HScTe3Zn2 (P-6m2, hexagonal); r2SCAN; calculated energy gap: 0.00 eV
MoN4Zn3 (P21, monoclinic); GLLB-SC; harmonic mean of the directional hole effective masses: 0.892 m_e
ordered ZrSi0.5Ge0.5Te4 (Pmmm, orthorhombic); LAK (remark: doubtful: it includes the strain energy of another functional's geometry); formation energy from the elements: -0.17 eV/atom
MoSeTe (P-6m2, hexagonal), (0001) biaxial strain, ε∥ = +1.5%, ε⊥ = 0; PBE+D3(BJ); nearest-neighbor distance averaged over all atoms: 2.632 Å; shortest center-to-vertex distance in the Se coordination polyhedron: 2.561 Å; distance from Se to its farthest first-shell neighbor: 2.561 Å
AlCuPt (F-43m, cubic); r2SCAN; density of states N(E) averaged over approximately EF ± 0.2 eV: 0.390 states/eV per atom; average electron speed at the Fermi level: 9.316 10⁵ m/s
AlCuFe2 (Pmmm, orthorhombic); PBEsol; calculated energy gap: 0.00 eV
BaCl2F2Pb (R-3m, rhombohedral); PET-MAD-S 1.6 (machine-learned potential); polycrystalline shear modulus in the Voigt-Reuss-Hill approximation: 8.34 GPa; Hill-averaged Young's modulus: 23.24 GPa; elastic stiffness constant C11: 52.31 GPa; elastic stiffness constant C12: 37.56 GPa; elastic stiffness constant C13: 29.43 GPa; elastic stiffness constant C33: 39.15 GPa
AgW (Pm-3m, cubic); rev-vdW-DF2; volume per atom: 16.5 Å³/atom
willemite-II silicon nitride (I-43d, cubic); r2SCAN+D4; volume per atom: 9.5 Å³/atom; vs measured: Si3N4 (P63/m): volume = 10.40 Å³/atom (295 K, diffraction)
YAg2 (I4/mmm), +1.5% shear strain between [110] and [001]; r2SCAN; density of states N(E) averaged over approximately EF ± 0.2 eV: 0.384 states/eV per atom; average electron speed at the Fermi level: 6.022 10⁵ m/s; E_strain: 0.443 meV/atom; tangential stress: 0.461 GPa
GeO2Pb (Cm, monoclinic), P = 0.5 GPa; rev-vdW-DF2; calculated minimum direct band gap: 1.570 eV
F6K2NaSc (P4/mmm, tetragonal), (110) biaxial strain, ε = +0.8%; PET-OMat-S (machine-learned potential); E_strain: 0.598 meV/atom; mean in-plane normal stress in the tension-positive convention: 0.725 GPa
cubic ClCsO4; PBE (remark: without LO-TO splitting); highest optical phonon frequency at Γ: 1013 cm⁻¹
PPbSbSn (R3m, rhombohedral); PBEsol0; calculated minimum direct band gap: 1.820 eV
Mn2Ni5Pt (P4/mmm, tetragonal), uniaxial strain ∥ [100]: -3%, transverse dimensions constant; PBEsol; magnetic moment: 1.12 μ_B/atom
F4MgMn (Cmmm, orthorhombic), uniaxial strain ∥ [010]: +3%, transverse dimensions constant; PBE; magnetic moment: 0.83 μ_B/atom
Ga4N2PSb (I-42m, tetragonal); PET-OMAD-S (machine-learned potential); volume per atom: 16.9 Å³/atom
Mg2O3Zn (P-3m1, trigonal), (0001) biaxial strain, ε = +2%; HSE06@PBE; calculated energy gap: 5.08 eV
KO3RbSn2 (R-3m, rhombohedral), (0001) biaxial strain, ε = -0.5%; PBEsol; strain along the (0001) plane normal: 0.095 %
wurtzite GaP (P63mc); WC; CBM effective mass: 0.18 m_e; vs measured: GaP (F-43m): electron mass = 0.254 m_e (n-type, cyclotron mass, B along [100], pulsed-field cyclotron resonance)
Cl2CrP2W (P-6m2, hexagonal), P = 1 GPa; LDA; density of states N(E) averaged over approximately EF ± 0.2 eV: 0.812 states/eV per atom
Al2NP (R3m, rhombohedral), Pm ordered phase, 50% dissimilar pairs; MACE-MPA-0 (machine-learned potential); energy relative to the ordered R3m structure: 0.000 meV/atom
FeGa3 (P42/mnm), +1.5% biaxial strain in the (001) plane; PBE; lattice constant a: 6.361 Å; length of lattice vector c: 6.467 Å; calculated density: 6.728 g/cm^3; nearest-neighbor distance averaged over all atoms: 2.402 Å; shortest center-to-vertex distance in the Ga coordination polyhedron: 2.401 Å; distance from Ga to its farthest first-shell neighbor: 2.504 Å; vs measured: unstrained FeGa3 (P42/mnm): a = 6.265, c = 6.559 Å (295 K, X-ray powder diffraction)
AuIn2Sb3 (P-3m1, trigonal); SevenNet-l3i5 (machine-learned potential); elastic stiffness constant C11: 38.75 GPa; elastic stiffness constant C12: 38.92 GPa; elastic stiffness constant C13: 32.33 GPa; elastic stiffness constant C33: 45.04 GPa; elastic stiffness constant C44: 4.26 GPa
Ru3Si3VZr2 (Amm2, orthorhombic), (001) biaxial strain, ε = +1%; PBEsol; distance from V to its farthest first-shell neighbor: 3.029 Å; strain along the (001) plane normal: -0.788 %
NiPdSi (P-62m, hexagonal); vdW-DF; calculated energy gap: 0.00 eV
InGa2As3 (I-4m2), -1.6% biaxial strain in the (001) plane; RPBE (remark: without LO-TO splitting); highest optical phonon frequency at Γ: 248 cm⁻¹
cubic boron nitride, P = 4.5 GPa; PBE; lattice constant a: 3.611 Å; calculated density: 3.500 g/cm^3; nearest-neighbor distance averaged over all atoms: 1.564 Å; mean B-site bond distance (CN = 4): 1.564 Å; vs measured: BN (cubic, F-43m) at ambient pressure: density = 3.48 g/cm³ (theoretical full density); BN (zincblende, F-43m) at ambient pressure: a = 3.615 Å (298 K)
MnO5Sn2 (Cmcm, orthorhombic); PBE+U; lattice constant a: 4.003 Å; lattice parameter b: 10.65 Å; length of lattice vector c: 10.56 Å
MgCuP (Pnma); r2SCAN; calculated energy gap: 0.21 eV
ordered Hf0.5Zr0.5SiO4 (I-4, tetragonal), uniaxial strain ∥ [001]: +1%; PBEsol; lattice constant a: 4.716 Å; length of lattice vector c: 10.54 Å; calculated density: 6.430 g/cm^3; nearest-neighbor distance averaged over all atoms: 1.737 Å; shortest center-to-vertex distance in the Si coordination polyhedron: 1.658 Å; distance from Si to its farthest first-shell neighbor: 1.659 Å
CdI2-type palladium ditelluride, P = 6 GPa; BLYP; volume per atom: 25.1 Å³/atom; vs measured: PdTe2 (P-3m1) at ambient pressure: volume = 23.90 Å³/atom (113 K, diffraction)